DFT results

Pb4SeTe3 (space group P4/mmm) was studied in N12-SX, where its theoretical E_g equals 0.86 eV.
Ag2GeS3 (space group Cc) (+1% biaxial strain in the (010) plane) was studied in LDA, where its theoretical E_g equals 0.37 eV. Measurements on Ag2GeS3 (Cmc21) find an optical gap of 2.04 eV (extrapolated as for an indirect gap, at an unstated temperature, by diffuse reflectance, on a polycrystalline sample).
Within r2SCAN, Ba3SrAg4Se6 (space group Cm) (under biaxial strain of -1% in the (100) plane) is found to have a theoretical E_g of 1.51 eV.
Within AM05, BaPdS2O6 (space group C2/c) is found to have a theoretical E_g of 1.24 eV.
Within N12-SX, Ca2SnTe3 (space group Immm) is found to have a theoretical E_g of 1.55 eV.
Within HSE12, CdHgSTe (space group Cm) is found to have a theoretical E_g of 0.91 eV.
BaCuAlSi2 (space group I-4m2) was studied in N12-SX, where its theoretical E_g equals 0.00 eV.
Within WC, InAlPSb (space group R3m) (-2.4% biaxial strain in the (0001) plane) is found to have a theoretical E_g of 0.00 eV.
Within DD-r²SCANH, Mg2PbSnTe4 (space group Pmm2) is found to have a theoretical E_g of 0.82 eV.
Within HSE06, SrBiAsO6 (space group P312) is found to have a theoretical E_g of 3.23 eV.
hexagonal antiperovskite Ba3NSb was studied in HSE06, where its theoretical E_g equals 1.50 eV.
RuPdZnGa (space group F-43m) was studied in PBEsol, where its theoretical E_g equals 0.00 eV.
Li3N (space group Pm-3m) (+1% uniaxial strain along [001]) was studied in HSE06, where its theoretical E_g equals 1.65 eV. Measurements on unstrained Li3N (P6/mmm) find a band gap of 2.2 eV (300 K).
CuAu-type copper indium sulfide was studied in HSE06, where its theoretical E_g equals 1.16 eV. When CuInS2 (I-42d) is measured, the band gap is 1.5 eV (optical absorption and thermoreflectance).
GaAl4As5 (space group R3m) was studied in SCAN0, where its theoretical E_g equals 2.86 eV.
GaAl3PAs3 (space group Cm) was studied in r²SCANh, where its theoretical E_g equals 2.23 eV.
Within M06, palladium diarsenide (space group C2/c) is found to have a theoretical E_g of 1.57 eV.
Ba3MgO (space group Pm-3m) was studied in HSE06, where its theoretical E_g equals 0.00 eV.
Within HSE06, Ti6SnPb (space group Amm2) is found to have a theoretical E_g of 0.00 eV.
MgHgZn2Te4 (space group R3m) was studied in HSE06, where its theoretical E_g equals 1.29 eV.
Cd4ZnSe2Te3 (space group R3m) was studied in HSE06, where its theoretical E_g equals 0.96 eV.
Within HSE12, LuZr2N3 (space group I4/mmm) is found to have a theoretical E_g of 0.00 eV.
LiAuO2 (space group Cmcm) was studied in PBE0, where its theoretical E_g equals 3.57 eV.
Al5PAs3Sb (space group Imm2) was studied in optB86b-vdW, where its theoretical E_g equals 1.11 eV.
Ba2TaVN6 (space group Amm2) was studied in BEEF-vdW, where its theoretical E_g equals 0.00 eV.
Within r²SCAN+D3(BJ)-ATM, CB4Cl6O (space group R3m) (at 3 GPa) is found to have a theoretical E_g of 4.36 eV.
Within evGW@r²SCAN, ScAlN2 (space group P3m1) (-0.75% uniaxial strain along [11-20]) is found to have a theoretical E_g of 4.84 eV.
Ge2Si (space group Imm2) ([001] axis strained uniaxially by -3%) was studied in r2SCAN, where its theoretical E_g equals 0.29 eV.
NbVFe2Sb2 (space group P-4m2) was studied in HSE06, where its theoretical E_g equals 1.25 eV.
Rb4IBr3F4 (space group Amm2) was studied in evGW0@PBEsol, where its theoretical E_g equals 5.18 eV.
platinum was studied in HSEsol, where its theoretical E_g equals 0.00 eV. As measured, it has a band gap of 0 eV (a metal, no gap).
Within HSE06, GaAl5P6 (space group P-4m2) (at 4 GPa) is found to have a theoretical E_g of 2.20 eV.